DFT results

Task: estimate the DFT-PBEsol result for a neutral S interstitial in BaZnS2O8 (space group P-3) (36-atom cell).
Answer: calculated largest eigenvalue gap in the neighborhood of the Fermi level 3.364 eV and calculated HOMO-LUMO energy gap ΔE_HL 3.364 eV

Task: estimate the r²SCAN+rVV10 result for a neutral Se-on-Sb antisite (site 1 of 2) in K2Sb2SeTe3 (space group P1) (32-atom cell).
Answer: calculated largest eigenvalue gap in the neighborhood of the Fermi level 0.594 eV and calculated HOMO-LUMO energy gap ΔE_HL 0.238 eV

Task: estimate the DFT-HSE06 result for Sn incorporated on the Al sublattice (Sn_Al) (site 2 of 4) in Al6AsSb5 (space group Pmm2) (sublattice concentration 1/24).
Answer: calculated largest eigenvalue gap in the neighborhood of the Fermi level 1.253 eV and calculated HOMO-LUMO energy gap ΔE_HL 0.000 eV

Q: What does r²SCAN+D3(BJ)-ATM give for MgSc6SnN8 (space group P-42m)?
A: The calculated largest eigenvalue gap in the neighborhood of the Fermi level is 2.250 eV and the calculated HOMO-LUMO energy gap ΔE_HL is 2.250 eV.

Task: estimate the DFT-HSE06 result for Ti incorporated on the Sb sublattice (Ti_Sb) in Na2BiSbTe4 (space group P2/m) (sublattice concentration 1/4).
Answer: calculated largest eigenvalue gap in the neighborhood of the Fermi level 1.452 eV, calculated HOMO-LUMO energy gap ΔE_HL 1.452 eV, net spin magnetic moment per cell 1 μ_B and maximum local spin moment 1.000 μ_B

Q: What does DFT-HSE06 give for HfGeO4 (space group I41/a)?
A: The calculated largest eigenvalue gap in the neighborhood of the Fermi level is 6.230 eV and the calculated HOMO-LUMO energy gap ΔE_HL is 6.230 eV.

Task: estimate the DFT-HSE06 result for Cd incorporated on the Tl sublattice (Cd_Tl) in TlGeVCl6 (space group P312) (25% Cd doping) (remark: doubtful: the cells may differ in a second way, such as a distortion that only some of them made, so their differences needn't come from the stated change).
Answer: calculated largest eigenvalue gap in the neighborhood of the Fermi level 1.298 eV

Q: What does r²SCAN+D3(BJ) give for a neutral At vacancy in AlSeAt (space group C2/m) (36-atom cell)?
A: The calculated largest eigenvalue gap in the neighborhood of the Fermi level is 1.307 eV and the calculated HOMO-LUMO energy gap ΔE_HL is 1.307 eV.

Task: estimate the DFT-HSE06 result for SiWO5 (space group C2/c).
Answer: calculated largest eigenvalue gap in the neighborhood of the Fermi level 3.847 eV and calculated HOMO-LUMO energy gap ΔE_HL 3.847 eV

Task: estimate the DFT-HSE06 result for InS (space group Pnnm).
Answer: calculated largest eigenvalue gap in the neighborhood of the Fermi level 2.185 eV and calculated HOMO-LUMO energy gap ΔE_HL 2.185 eV
In the lab, InS (Pnnm) shows a band gap of 2.07 eV (orthorhombic, 4.2 K).

Task: estimate the HISS result for Sb incorporated on the Sn sublattice (Sb_Sn) in SrLaFeSnO6 (space group Pc) (sublattice concentration 1/4) (remark: not the ground state; doubtful: the cell isn't fully relaxed).
Answer: calculated largest eigenvalue gap in the neighborhood of the Fermi level 2.685 eV, calculated HOMO-LUMO energy gap ΔE_HL 2.685 eV, net spin magnetic moment per cell 19 μ_B and maximum local spin moment 4.240 μ_B

Task: estimate the DFT-HSE06 result for I incorporated on the Te sublattice (I_Te) (site 9 of 9) in ordered ZnS0.1Te0.9 (space group Cm) (11.1% I doping).
Answer: calculated largest eigenvalue gap in the neighborhood of the Fermi level 1.487 eV and calculated HOMO-LUMO energy gap ΔE_HL 0.000 eV

Task: estimate the DFT-HSE06 result for Sr3Ca15Bi2Te16 (space group C2/m) (mid pair) (remark: doubtful: a missing or small moment may come from starting with too little spin, or none).
Answer: calculated largest eigenvalue gap in the neighborhood of the Fermi level 1.667 eV and calculated HOMO-LUMO energy gap ΔE_HL 0.000 eV

Q: What does DFT-HSE06 give for In incorporated on the Sn sublattice (In_Sn) in ZrSnS4 (space group Pmn21) (sublattice concentration 1/4)?
A: The calculated largest eigenvalue gap in the neighborhood of the Fermi level is 0.568 eV and the calculated HOMO-LUMO energy gap ΔE_HL is 0.000 eV.

Task: estimate the DFT-PBEsol result for Ti substituting for Bi in Bi4Ge3O12 (space group I-43d) (1 in 8) (remark: doubtful).
Answer: calculated largest eigenvalue gap in the neighborhood of the Fermi level 2.897 eV
Experiment gives undoped Bi4Ge3O12 (eulytite, I-43d) a band gap of 4.1 eV (298 K, approximate value).

Task: estimate the GW (G0W0@r²SCAN) result for Cd incorporated on the Tl sublattice (Cd_Tl) in Tl2ReCl6 (space group Fm-3m) (sublattice concentration 1/8) (remark: not the ground state; doubtful: the cell's symmetry or starting geometry may have kept it from a lower structure).
Answer: calculated largest eigenvalue gap in the neighborhood of the Fermi level 2.027 eV and calculated HOMO-LUMO energy gap ΔE_HL 2.027 eV

Task: estimate the DFT-HSE06 result for a neutral vacancy on the Sr sublattice (V_Sr) (8-fold site) in Sr3Cr2O8 (space group C2) (26-atom simulation cell) (remark: doubtful).
Answer: calculated largest eigenvalue gap in the neighborhood of the Fermi level 2.250 eV

Q: What does r²SCAN+D3(BJ)-ATM give for Cu2CdO4 (space group I41/a)?
A: The calculated largest eigenvalue gap in the neighborhood of the Fermi level is 0.602 eV and the calculated HOMO-LUMO energy gap ΔE_HL is 0.602 eV.

Q: What does MGGAC give for Se incorporated on the As sublattice (Se_As) in Ba2ZnAsSb (space group P21/m) (25% Se doping)?
A: The calculated largest eigenvalue gap in the neighborhood of the Fermi level is 0.888 eV and the calculated HOMO-LUMO energy gap ΔE_HL is 0.000 eV.

Q: What does rSCAN give for AlGe9Si2 (space group P-1) (far configuration)?
A: The calculated largest eigenvalue gap in the neighborhood of the Fermi level is 0.233 eV and the calculated HOMO-LUMO energy gap ΔE_HL is 0.000 eV.

Task: estimate the DFT-HSE06 result for LiMnPO5 (space group P-1).
Answer: calculated largest eigenvalue gap in the neighborhood of the Fermi level 2.740 eV, calculated HOMO-LUMO energy gap ΔE_HL 2.740 eV and maximum local spin moment 2.572 μ_B

Q: What does DFT-HSE06 give for Sc incorporated on the Y sublattice (Sc_Y) in 2H-YCuO2 (space group P63/mmc) (sublattice concentration 1/8)?
A: The calculated largest eigenvalue gap in the neighborhood of the Fermi level is 3.903 eV and the calculated HOMO-LUMO energy gap ΔE_HL is 3.903 eV.
In the lab, undoped YCuO2 (phase not stated) shows an optical gap of 3.5 eV.

Q: What does DFT-HSE06 give for neutral interstitial Ar (Ar_i) in AuAlS2 (space group R-3m) (64-atom simulation cell)?
A: The calculated largest eigenvalue gap in the neighborhood of the Fermi level is 2.227 eV and the calculated HOMO-LUMO energy gap ΔE_HL is 2.227 eV.

Q: What does r²SCAN+D3(BJ) give for Br incorporated on the S sublattice (Br_S) (site 7 of 8) in ordered Mg0.25Zn0.75S (space group P3m1) (sublattice concentration 1/24)?
A: The calculated largest eigenvalue gap in the neighborhood of the Fermi level is 2.470 eV and the calculated HOMO-LUMO energy gap ΔE_HL is 0.000 eV.
Measurements on Mg0.25Zn0.75S (alloy, P63mc) find a band gap of 3.95 eV (film, 300 K, optical transmission).

Task: estimate the DD-RSH-CAM result for neutral interstitial He (He_i) in Cs2NaFeBr6 (space group I4/mmm) (30-atom simulation cell) (remark: not the ground state).
Answer: calculated largest eigenvalue gap in the neighborhood of the Fermi level 4.016 eV, calculated HOMO-LUMO energy gap ΔE_HL 4.016 eV, net spin magnetic moment per cell 15 μ_B and maximum local spin moment 4.392 μ_B

Q: What does DFT (LDA) give for a neutral Al vacancy in KAlC2O6 (space group R-3) (40-atom cell)?
A: The calculated largest eigenvalue gap in the neighborhood of the Fermi level is 4.723 eV and the calculated HOMO-LUMO energy gap ΔE_HL is 0.000 eV.

Q: What does r²SCAN+rVV10 give for Ga incorporated on the Al sublattice (Ga_Al) in ZnAl2Te4 (space group P-42m) (sublattice concentration 1/8)?
A: The calculated largest eigenvalue gap in the neighborhood of the Fermi level is 1.629 eV and the calculated HOMO-LUMO energy gap ΔE_HL is 1.629 eV.

Task: estimate the DFT-HSE06 result for Mn incorporated on the Sn sublattice (Mn_Sn) in ilmenite ZnSnO3 (sublattice concentration 1/8).
Answer: calculated largest eigenvalue gap in the neighborhood of the Fermi level 3.546 eV, calculated HOMO-LUMO energy gap ΔE_HL 3.546 eV, net spin magnetic moment per cell 3 μ_B and maximum local spin moment 2.794 μ_B
When undoped ZnSnO3 (R-3) is measured, the band gap is 3.7 eV (powder, optical absorption).

Q: What does DFT-HSE06 give for Sr incorporated on the K sublattice (Sr_K) in RbK2I3 (space group Immm) (sublattice concentration 1/10)?
A: The calculated largest eigenvalue gap in the neighborhood of the Fermi level is 4.601 eV and the calculated HOMO-LUMO energy gap ΔE_HL is 0.000 eV.

Q: What does DFT-HSE06 give for Te incorporated on the Cu sublattice (Te_Cu) in 2H-CuAlO2 (space group P63/mmc) (sublattice concentration 1/8)?
A: The calculated largest eigenvalue gap in the neighborhood of the Fermi level is 1.647 eV and the calculated HOMO-LUMO energy gap ΔE_HL is 0.000 eV.

Task: estimate the SOGGA result for a neutral vacancy on the I sublattice (V_I) (next to 1 In and 5 Tl) in Tl3In2I5 (space group C2/m) (30-atom simulation cell).
Answer: calculated largest eigenvalue gap in the neighborhood of the Fermi level 1.378 eV and calculated HOMO-LUMO energy gap ΔE_HL 0.000 eV

Task: estimate the DFT-HSE06 result for Nb incorporated on the Mo sublattice (Nb_Mo) in Hg2Mo2O7 (space group P2/c) (sublattice concentration 1/8) (remark: doubtful: the cells may differ in a second way, such as a distortion that only some of them made, so their differences needn't come from the stated change).
Answer: calculated largest eigenvalue gap in the neighborhood of the Fermi level 2.305 eV